According to HSE, Mg2InSbTe2 (P3m1) has a calculated bandgap energy of 1.42 eV.

At the HSE level, Ru2ZrSi (Fm-3m) shows a calculated bandgap energy of 0.93 eV.

According to HSE, CuMgSb (I-4c2) has a calculated bandgap energy of 0.33 eV.

In experiments on CdSiAs2 (I-42d), the band gap is 1.6 eV (chalcopyrite, 298 K). At the G0W0 with spin-orbit coupling level, chalcopyrite cadmium silicon arsenide shows a calculated bandgap energy of 1.53 eV.

Experimentally, GeS2 (amorphous) has an optical gap of 3.2 eV (298 K, approximate). At the DD-RSH-CAM with spin-orbit coupling level, germanium disulfide (C2/c) shows a calculated bandgap energy of 3.42 eV.

When CaTa2O6 (phase not stated) is measured, the band gap is 4.0 eV. According to r²SCANh, calcium metatantalate (Pmn2_1) has a calculated bandgap energy of 4.04 eV.

According to r²SCAN, Ti2CuB3 (Cmcm) has a calculated bandgap energy of 0.00 eV.

According to r²SCAN, Ti4Fe5Sb4 (P-43m) has a calculated bandgap energy of 0.00 eV.

At the r²SCAN level, AsBrMgZn (P-3m1) shows a calculated bandgap energy of 1.25 eV.

According to HSE, Bi13O20 (P23) has a calculated bandgap energy of 1.63 eV.

According to r²SCAN, KLa2Sc2Ru2As2O5 (I4/mmm) has a calculated bandgap energy of 0.00 eV.

At the HSE level, H2I4Zn3 (C2/c) shows a calculated bandgap energy of 3.57 eV.

According to HSE, C12H11BNF3 (P1) has a calculated bandgap energy of 2.61 eV.

At the DD-r²SCANH with spin-orbit coupling level, O4PtZr (Cmmm) shows a calculated bandgap energy of 2.28 eV.

At the HSE level, Zn4Si10O23F2 (C2) shows a calculated bandgap energy of 5.80 eV.

When PdSeS (alloy, Pbca) is measured, the band gap is 0.65 eV. At the an optimally tuned hybrid with spin-orbit coupling level, PdSeS (P212121) shows a calculated bandgap energy of 0.60 eV.

At the r²SCAN level, AsGe3O8 (Immm) shows a calculated bandgap energy of 0.00 eV.

Experimentally, VC0.5 (alloy, orthorhombic, Pbcn) has a band gap of 0 eV (a metal, no gap). According to r²SCAN, divanadium carbide (P-3m1) has a calculated bandgap energy of 0.00 eV.

According to r²SCAN+rVV10, Dy2Ge6Se9 (R-3m) (remark: 4f levels left out) has a calculated bandgap energy of 0.38 eV.

At the r²SCAN level, BaLiMgNaP2 (Pmc2_1) shows a calculated bandgap energy of 1.49 eV.

At the HSE level, KNdO2 (P6_3/mmc) (remark: 4f levels left out) shows a calculated bandgap energy of 5.26 eV.

According to HSE, GeSSeSn (Pmc2_1) has a calculated bandgap energy of 1.35 eV.

At the HSE level, Ga16N18O2Zn5 (Cm) shows a calculated bandgap energy of 2.14 eV.

Measurements on As3In5P2 (alloy, F-43m) find a band gap of 0.79 eV (film, 77 K, photoluminescence). According to HSE, As3In5P2 (R3m) has a calculated bandgap energy of 0.73 eV.